## AgGdOSe [P4/nmm, No. 129], biaxially strained by +3% in the (001) plane
r²SCAN results
volume: 19 Å³ per atom

## WMo3Mg4N8 [Imm2, No. 44], biaxially strained by -2% in the (001) plane
PBEsol results
volume: 9 Å³ per atom

## LuGaO3 [Pm-3m]
HSE06 results
volume: 11 Å³ per atom

## W2Ta [Fd-3m, No. 227]
MS-B86bl results
volume: 17 Å³ per atom

## VAuS2 [R-3m, No. 166]
WC results
volume: 16 Å³ per atom
observed: VAuS2 (P63/mmc): volume = 16.49 Å³/atom (diffraction)

## SrV2MoO8 [C2/m], -0.75% biaxial strain in the (010) plane
PBEsol results
volume: 15 Å³ per atom

## CuZnAlO3 [P3m1]
rev-vdW-DF2 results
volume: 10 Å³ per atom

## CsKNa2Cd4P4 [I4mm]
PBEsol results
volume: 26 Å³ per atom